| formula | symmetry | functional | result | measured |
|---|---|---|---|---|
| Li2PdAu | P4/mmm, #123 | r2SCAN | phonon-limited resistivity at 300 K along the best direction in r2SCAN 3.47 μΩ cm; ratio of the highest to the lowest resistivity by direction in r2SCAN 1.85; phonon-limited resistivity at 77 K by Ziman's formula in r2SCAN 0.68 μΩ cm; rise of the phonon-limited resistivity with temperature at 300 K in r2SCAN 0.377 % per K; Drude lifetime of the electrons at 300 K in r2SCAN 24.0 fs; plasma energy in r2SCAN 7.05 eV | - |
| WTc2Sn | Fm-3m | r2SCAN | phonon-limited resistivity at 300 K along the best direction in r2SCAN 24.05 μΩ cm; ratio of the highest to the lowest resistivity by direction in r2SCAN 1; phonon-limited resistivity at 77 K by Ziman's formula in r2SCAN 3.71 μΩ cm; rise of the phonon-limited resistivity with temperature at 300 K in r2SCAN 0.36 % per K; Drude lifetime of the electrons at 300 K in r2SCAN 16.4 fs; plasma energy in r2SCAN 3.52 eV | - |
| Y2InAl | Fm-3m, #225 | r2SCAN | phonon-limited resistivity at 300 K along the best direction in r2SCAN 27.02 μΩ cm; ratio of the highest to the lowest resistivity by direction in r2SCAN 1; phonon-limited resistivity at 77 K by Ziman's formula in r2SCAN 5.30 μΩ cm; rise of the phonon-limited resistivity with temperature at 300 K in r2SCAN 0.35 % per K; Drude lifetime of the electrons at 300 K in r2SCAN 12.9 fs; plasma energy in r2SCAN 3.75 eV | - |
| epsilon-ZrH2 | - | r2SCAN | phonon-limited resistivity at 300 K along the best direction in r2SCAN 15.11 μΩ cm; ratio of the highest to the lowest resistivity by direction in r2SCAN 1.02; phonon-limited resistivity at 77 K by Ziman's formula 2.48 μΩ cm; rise of the phonon-limited resistivity with temperature at 300 K in r2SCAN 0.398 % per K; Drude lifetime of the electrons at 300 K in r2SCAN 22.9 fs; plasma energy in r2SCAN 3.73 eV | - |
| Hf2TlC MAX phase | - | r2SCAN | phonon-limited resistivity at 300 K along the best direction in r2SCAN 8.75 μΩ cm; ratio of the highest to the lowest resistivity by direction in r2SCAN 6.28; phonon-limited resistivity at 77 K by Ziman's formula in r2SCAN 1.97 μΩ cm; rise of the phonon-limited resistivity with temperature at 300 K in r2SCAN 0.383 % per K; Drude lifetime of the electrons at 300 K in r2SCAN 23.0 fs; plasma energy in r2SCAN 4.18 eV | - |
| C15 CaRh2 | - | r2SCAN | phonon-limited resistivity at 300 K along the best direction in r2SCAN 74.87 μΩ cm; ratio of the highest to the lowest resistivity by direction in r2SCAN 1; phonon-limited resistivity at 77 K by Ziman's formula in r2SCAN 14.96 μΩ cm; rise of the phonon-limited resistivity with temperature at 300 K in r2SCAN 0.346 % per K; Drude lifetime of the electrons at 300 K in r2SCAN 2.8 fs; plasma energy in r2SCAN 4.79 eV | - |
| ZrSiTe | P4/nmm | r2SCAN | phonon-limited resistivity at 300 K along the best direction in r2SCAN 13.15 μΩ cm; ratio of the highest to the lowest resistivity by direction in r2SCAN 12.61; phonon-limited resistivity at 77 K by Ziman's formula in r2SCAN 2.03 μΩ cm; rise of the phonon-limited resistivity with temperature at 300 K in r2SCAN 0.39 % per K; Drude lifetime of the electrons at 300 K in r2SCAN 21.1 fs; plasma energy in r2SCAN 3.50 eV | - |
| Ba2PtIrN2 | P4/mmm, #123 | r2SCAN | phonon-limited resistivity at 300 K along the best direction in r2SCAN 1.50 μΩ cm; ratio of the highest to the lowest resistivity by direction in r2SCAN 19.26; phonon-limited resistivity at 77 K by Ziman's formula in r2SCAN 0.67 μΩ cm; rise of the phonon-limited resistivity with temperature at 300 K in r2SCAN 0.418 % per K; Drude lifetime of the electrons at 300 K in r2SCAN 44.1 fs; plasma energy in r2SCAN 5.21 eV | - |
| ScHfC2 | R-3m, #166 | r2SCAN | phonon-limited resistivity at 300 K along the best direction in r2SCAN 8.93 μΩ cm; ratio of the highest to the lowest resistivity by direction in r2SCAN 1.06; phonon-limited resistivity at 77 K by Ziman's formula in r2SCAN 0.39 μΩ cm; rise of the phonon-limited resistivity with temperature at 300 K in r2SCAN 0.51 % per K; Drude lifetime of the electrons at 300 K in r2SCAN 13.9 fs; plasma energy in r2SCAN 6.21 eV | - |
| Pd3Hg | I4/mmm, #139 | r2SCAN | phonon-limited resistivity at 300 K along the best direction in r2SCAN 7.38 μΩ cm; ratio of the highest to the lowest resistivity by direction in r2SCAN 1.5; phonon-limited resistivity at 77 K by Ziman's formula 1.57 μΩ cm; rise of the phonon-limited resistivity with temperature at 300 K in r2SCAN 0.35 % per K; Drude lifetime of the electrons at 300 K in r2SCAN 27.8 fs; plasma energy in r2SCAN 4.60 eV | - |
| Rh2Be | I4/mmm | r2SCAN | phonon-limited resistivity at 300 K along the best direction in r2SCAN 13.50 μΩ cm; ratio of the highest to the lowest resistivity by direction in r2SCAN 2.03; phonon-limited resistivity at 77 K by Ziman's formula in r2SCAN 2.27 μΩ cm; rise of the phonon-limited resistivity with temperature at 300 K in r2SCAN 0.371 % per K; Drude lifetime of the electrons at 300 K in r2SCAN 6.5 fs; plasma energy in r2SCAN 6.82 eV | - |
| Lu2CdZn | Fm-3m, #225 | r2SCAN | phonon-limited resistivity at 300 K along the best direction in r2SCAN 17.65 μΩ cm; ratio of the highest to the lowest resistivity by direction in r2SCAN 1; phonon-limited resistivity at 77 K by Ziman's formula 3.50 μΩ cm; rise of the phonon-limited resistivity with temperature at 300 K in r2SCAN 0.35 % per K; Drude lifetime of the electrons at 300 K in r2SCAN 10.6 fs; plasma energy in r2SCAN 5.11 eV | - |
| PdTe2 | P-3m1, #164 | r2SCAN | phonon-limited resistivity at 300 K along the best direction in r2SCAN 22.05 μΩ cm; ratio of the highest to the lowest resistivity by direction in r2SCAN 1.2; phonon-limited resistivity at 77 K by Ziman's formula in r2SCAN 4.82 μΩ cm; rise of the phonon-limited resistivity with temperature at 300 K in r2SCAN 0.345 % per K; Drude lifetime of the electrons at 300 K in r2SCAN 7.3 fs; plasma energy in r2SCAN 5.35 eV | plasma energy 4.5 eV (in the basal plane, 10 K, infrared reflectivity) |
| Nb2Zn5Ga | I4/mmm | r2SCAN | phonon-limited resistivity at 300 K along the best direction in r2SCAN 9.29 μΩ cm; ratio of the highest to the lowest resistivity by direction in r2SCAN 1.08; phonon-limited resistivity at 77 K by Ziman's formula 1.19 μΩ cm; rise of the phonon-limited resistivity with temperature at 300 K in r2SCAN 0.37 % per K; Drude lifetime of the electrons at 300 K in r2SCAN 24.6 fs; plasma energy in r2SCAN 4.57 eV | - |
| NiAlSi | F-43m, #216 | r2SCAN | phonon-limited resistivity at 300 K along the best direction in r2SCAN 6.72 μΩ cm; ratio of the highest to the lowest resistivity by direction in r2SCAN 1; phonon-limited resistivity at 77 K by Ziman's formula in r2SCAN 0.57 μΩ cm; rise of the phonon-limited resistivity with temperature at 300 K in r2SCAN 0.41 % per K; Drude lifetime of the electrons at 300 K in r2SCAN 13.4 fs; plasma energy in r2SCAN 7.36 eV | - |
| Li3Pt3H4 | Pmmm, #47 | r2SCAN | phonon-limited resistivity at 300 K along the best direction in r2SCAN 1.79 μΩ cm; ratio of the highest to the lowest resistivity by direction in r2SCAN 5.35; phonon-limited resistivity at 77 K by Ziman's formula in r2SCAN 0.36 μΩ cm; rise of the phonon-limited resistivity with temperature at 300 K in r2SCAN 0.531 % per K; Drude lifetime of the electrons at 300 K in r2SCAN 24.5 fs; plasma energy in r2SCAN 7.69 eV | - |
| LiRh2Ge | Fm-3m, #225 | r2SCAN | phonon-limited resistivity at 300 K along the best direction in r2SCAN 3.53 μΩ cm; ratio of the highest to the lowest resistivity by direction in r2SCAN 1; phonon-limited resistivity at 77 K by Ziman's formula in r2SCAN 0.48 μΩ cm; rise of the phonon-limited resistivity with temperature at 300 K in r2SCAN 0.38 % per K; Drude lifetime of the electrons at 300 K 34.8 fs; plasma energy in r2SCAN 6.32 eV | - |
| Li7B2 | P-6m2 | r2SCAN | phonon-limited resistivity at 300 K along the best direction in r2SCAN 9.60 μΩ cm; ratio of the highest to the lowest resistivity by direction in r2SCAN 4.31; phonon-limited resistivity at 77 K by Ziman's formula in r2SCAN 1.39 μΩ cm; rise of the phonon-limited resistivity with temperature at 300 K 0.42 % per K; Drude lifetime of the electrons at 300 K in r2SCAN 12.3 fs; plasma energy in r2SCAN 5.54 eV | - |
| C15 ZrMo2 | Fd-3m | r2SCAN | phonon-limited resistivity at 300 K along the best direction in r2SCAN 13.04 μΩ cm; ratio of the highest to the lowest resistivity by direction in r2SCAN 1; phonon-limited resistivity at 77 K by Ziman's formula in r2SCAN 1.72 μΩ cm; rise of the phonon-limited resistivity with temperature at 300 K in r2SCAN 0.37 % per K; Drude lifetime of the electrons at 300 K in r2SCAN 14.5 fs; plasma energy in r2SCAN 5.09 eV | - |
| Hf3W2ReGe3 | Amm2, #38 | r2SCAN | phonon-limited resistivity at 300 K along the best direction in r2SCAN 89.31 μΩ cm; ratio of the highest to the lowest resistivity by direction in r2SCAN 3.3; phonon-limited resistivity at 77 K by Ziman's formula in r2SCAN 29.08 μΩ cm; rise of the phonon-limited resistivity with temperature at 300 K in r2SCAN 0.351 % per K; Drude lifetime of the electrons at 300 K in r2SCAN 4.6 fs; plasma energy in r2SCAN 2.61 eV | - |
| Sc2BC2 | I4/mmm, #139 | r2SCAN | phonon-limited resistivity at 300 K along the best direction in r2SCAN 12.17 μΩ cm; ratio of the highest to the lowest resistivity by direction in r2SCAN 2.49; phonon-limited resistivity at 77 K by Ziman's formula in r2SCAN 0.91 μΩ cm; rise of the phonon-limited resistivity with temperature at 300 K 0.49 % per K; Drude lifetime of the electrons at 300 K in r2SCAN 16.2 fs; plasma energy in r2SCAN 3.86 eV | - |
| Ti2TcPt | Fm-3m, #225 | r2SCAN | phonon-limited resistivity at 300 K along the best direction in r2SCAN 32.40 μΩ cm; ratio of the highest to the lowest resistivity by direction in r2SCAN 1; phonon-limited resistivity at 77 K by Ziman's formula in r2SCAN 5.25 μΩ cm; rise of the phonon-limited resistivity with temperature at 300 K in r2SCAN 0.36 % per K; Drude lifetime of the electrons at 300 K in r2SCAN 7.2 fs; plasma energy in r2SCAN 4.57 eV | - |
| ThCr2Si2-type BaRh2As2 | - | r2SCAN | phonon-limited resistivity at 300 K along the best direction in r2SCAN 36.94 μΩ cm | - |
| Nb3Re | P4/mmm, #123 | r2SCAN | phonon-limited resistivity at 300 K along the best direction in r2SCAN 5.79 μΩ cm; ratio of the highest to the lowest resistivity by direction in r2SCAN 1.21; phonon-limited resistivity at 77 K by Ziman's formula 0.76 μΩ cm; rise of the phonon-limited resistivity with temperature at 300 K in r2SCAN 0.37 % per K; Drude lifetime of the electrons at 300 K in r2SCAN 14.5 fs; plasma energy in r2SCAN 7.40 eV | - |
| NaPdH3 | Pm-3m | r2SCAN | phonon-limited resistivity at 300 K along the best direction in r2SCAN 2.27 μΩ cm; ratio of the highest to the lowest resistivity by direction in r2SCAN 1; phonon-limited resistivity at 77 K by Ziman's formula in r2SCAN 0.10 μΩ cm; rise of the phonon-limited resistivity with temperature at 300 K in r2SCAN 0.879 % per K; Drude lifetime of the electrons at 300 K in r2SCAN 46.2 fs; plasma energy in r2SCAN 6.84 eV | - |
| Ti2SbS | P6_3/mmc, #194 | r2SCAN | phonon-limited resistivity at 300 K along the best direction in r2SCAN 32.19 μΩ cm; ratio of the highest to the lowest resistivity by direction in r2SCAN 1.02; phonon-limited resistivity at 77 K by Ziman's formula in r2SCAN 3.81 μΩ cm; rise of the phonon-limited resistivity with temperature at 300 K in r2SCAN 0.38 % per K; Drude lifetime of the electrons at 300 K 11.1 fs; plasma energy in r2SCAN 3.68 eV | - |
| Th3Be2Ge3H | P-62m, #189 | r2SCAN | phonon-limited resistivity at 300 K along the best direction in r2SCAN 57.04 μΩ cm; ratio of the highest to the lowest resistivity by direction in r2SCAN 1.91; phonon-limited resistivity at 77 K by Ziman's formula in r2SCAN 8.73 μΩ cm; rise of the phonon-limited resistivity with temperature at 300 K 0.38 % per K; Drude lifetime of the electrons at 300 K in r2SCAN 12.5 fs; plasma energy in r2SCAN 2.40 eV | - |
| YSe | R3m, #160 | r2SCAN | phonon-limited resistivity at 300 K along the best direction in r2SCAN 50.01 μΩ cm; ratio of the highest to the lowest resistivity by direction in r2SCAN 1.98; phonon-limited resistivity at 77 K by Ziman's formula in r2SCAN 9.86 μΩ cm; rise of the phonon-limited resistivity with temperature at 300 K in r2SCAN 0.36 % per K; Drude lifetime of the electrons at 300 K in r2SCAN 24.5 fs; plasma energy in r2SCAN 1.83 eV | - |
| YbNiZnSi2 | I-4m2 | r2SCAN | phonon-limited resistivity at 300 K along the best direction in r2SCAN 9.62 μΩ cm; ratio of the highest to the lowest resistivity by direction in r2SCAN 1.17; phonon-limited resistivity at 77 K by Ziman's formula in r2SCAN 1.51 μΩ cm; rise of the phonon-limited resistivity with temperature at 300 K in r2SCAN 0.38 % per K; Drude lifetime of the electrons at 300 K in r2SCAN 26.7 fs; plasma energy in r2SCAN 4.15 eV | - |
| LaNi2ZnAl4 | Immm, #71 | r2SCAN | phonon-limited resistivity at 300 K along the best direction in r2SCAN 11.17 μΩ cm; ratio of the highest to the lowest resistivity by direction in r2SCAN 1.71; phonon-limited resistivity at 77 K by Ziman's formula in r2SCAN 2.04 μΩ cm; rise of the phonon-limited resistivity with temperature at 300 K in r2SCAN 0.374 % per K; Drude lifetime of the electrons at 300 K in r2SCAN 15.3 fs; plasma energy in r2SCAN 4.69 eV | - |
| Zr2Ag | I4/mmm, #139 | r2SCAN | phonon-limited resistivity at 300 K along the best direction in r2SCAN 22.67 μΩ cm; ratio of the highest to the lowest resistivity by direction in r2SCAN 1.29; phonon-limited resistivity at 77 K by Ziman's formula in r2SCAN 5.10 μΩ cm; rise of the phonon-limited resistivity with temperature at 300 K in r2SCAN 0.35 % per K; Drude lifetime of the electrons at 300 K in r2SCAN 12.4 fs; plasma energy in r2SCAN 3.85 eV | - |
| Li2PdAl | F-43m | r2SCAN | phonon-limited resistivity at 300 K along the best direction in r2SCAN 7.62 μΩ cm; ratio of the highest to the lowest resistivity by direction in r2SCAN 1; phonon-limited resistivity at 77 K by Ziman's formula in r2SCAN 1.05 μΩ cm; rise of the phonon-limited resistivity with temperature at 300 K in r2SCAN 0.39 % per K; Drude lifetime of the electrons at 300 K in r2SCAN 11.0 fs; plasma energy in r2SCAN 7.62 eV | - |